1. Ga₂AlP₃ (space group No. 44), (100) face, 3.9 Å slab: HSE06@PBE E_vac − E_VBM 6.22 eV
2. ZrSn₃S₈ (space group No. 10), 2D slab, 2L: HSE06@PBE E_vac − E_VBM 7.22 eV
3. InGaPSb (space group P3m1), (11-20) surface, 8.4 Å film: HSE06 hybrid DFT E_vac − E_VBM 5.34 eV
4. gallium(II) telluride (GaTe), neutral Te on the Ga site (site 2 of 3) in a sheet, 36 atoms per supercell: HSE06 hybrid DFT (remark: doubtful) E_vac − E_VBM 5.07 eV
5. schiavinatoite (BNbO₄), (110) face, 4.4 Å slab: DFT-LDA E_vac − E_VBM 8.11 eV
6. diamond cubic silicon, (111) face, hydrogen-terminated film, 15.7 Å thick: SCAN E_vac − E_VBM 4.94 eV
7. Sc₅InN₆ (space group No. 12), (100) face, 14.3 Å slab: GGA-PBE E_vac − E_VBM 3.45 eV
8. chalcopyrite silver thiogallate, (110) face, 4.1 Å slab: r2SCAN meta-GGA E_vac − E_VBM 6.53 eV
9. Ge₂SSe (space group No. 26), 2D slab, 1-layer slab: HSE06@PBE E_vac − E_VBM 4.98 eV; vs experimental value: Ge2SSe (alloy, Pnma): ionisation energy = 5.6 eV (XPS)
10. NbSiC2 (space group R3m), (11-20) surface, 6.4 Å film: GGA-PBEsol E_vac − E_VBM 4.16 eV
11. Al3P2As (space group Imm2), (010) surface, 17.8 Å film: r2SCAN meta-GGA E_vac − E_VBM 5.74 eV
12. boron thiophosphate (BPS₄) (space group No. 82), (100) face, 10.6 Å slab: PBE0@PBE E_vac − E_VBM 6.50 eV
13. aluminum oxide (Al₂O₃) (space group No. 148), (112̄0) face, 9.7 Å slab: MS2 E_vac − E_VBM 7.50 eV
14. Ga₂TeSe (space group No. 160), 2D slab, 1-layer slab: r²SCAN+D3(BJ)-ATM (remark: doubtful) E_vac − E_VBM 5.35 eV
15. aluminum nitride (AlN), (101̄0)-oriented slab, around 14 angstroms thick, outermost aluminum swapped out for scandium: GGA-PBE E_vac − E_VBM 3.58 eV
16. wolframite-type scandium tantalate, (001) face, 10.3 Å slab: GGA-PBE E_vac − E_VBM 6.71 eV
17. zinc-blende CdTe (space group F-43m), (110) surface, 4.7 Å film: revPBE E_vac − E_VBM 5.27 eV; vs experimental value: ionisation energy = 5.8 eV ((110) face)
18. SnGe₃ (space group No. 12), (001) face, hydrogen-terminated film, 7.2 Å thick: GGA-PBEsol E_vac − E_VBM 4.85 eV
19. ScYO3 (space group C2/m), (100) surface, 17.5 Å film: DFT-LDA E_vac − E_VBM 6.13 eV
20. GaAlN₂ (space group No. 156), (112̄0) face, 9.4 Å slab: LAK E_vac − E_VBM 6.08 eV
21. bismuth oxyselenide (Bi₂O₂Se) (space group No. 139), (100) face, 3.9 Å slab: PW91 E_vac − E_VBM 4.98 eV; vs experimental value: Bi2O2Se (I4/mmm): ionisation energy = 5.1 eV (n-type, valence band level)
22. SrCaTi₂O₆ (space group No. 121), (100) face, 10.9 Å slab: GGA-PBE E_vac − E_VBM 6.19 eV
23. HfSSe, 2D slab: GGA-PBE E_vac − E_VBM 5.82 eV
24. sodium antimonite (NaSbO₂) (space group No. 15), (001) face, 6.6 Å slab: vdW-DF-cx E_vac − E_VBM 4.68 eV
25. Sb₄S₃Te₃ (space group No. 8), 2D slab, 1-layer slab: PBE+D3(BJ) (remark: doubtful) E_vac − E_VBM 5.75 eV
26. indium monosulfide (InS), 2D slab: GGA-PBE E_vac − E_VBM 6.37 eV
27. SrTe₂ (space group No. 205), (001) face, 7.9 Å slab: GGA-PBE E_vac − E_VBM 5.15 eV
28. niobium(V) oxide (Nb₂O₅) (space group No. 59), (010) face, 6.5 Å slab: GGA-PBEsol E_vac − E_VBM 5.58 eV; vs experimental value: Nb2O5 (phase not stated): ionisation energy = 7.79 eV
29. boron nitride (BN) (space group No. 187), 2D slab, 3L: WC E_vac − E_VBM 5.82 eV
30. hafnium titanate (HfTiO₄), (100)-oriented slab, around 8 angstroms thick, outermost oxygen swapped out for selenium: HSE06 hybrid DFT E_vac − E_VBM 7.82 eV
31. rhombohedral perovskite cesium germanium trichloride, (112̄0) face, 3.9 Å slab: GGA-PBE E_vac − E_VBM 5.88 eV
32. 2H-tungsten disulphide (space group No. 194), 2D slab, 3L: HSE06@PBE E_vac − E_VBM 5.38 eV; vs experimental value: WS2 (R3m): ionisation energy = 5.74 eV (film, 1 layer)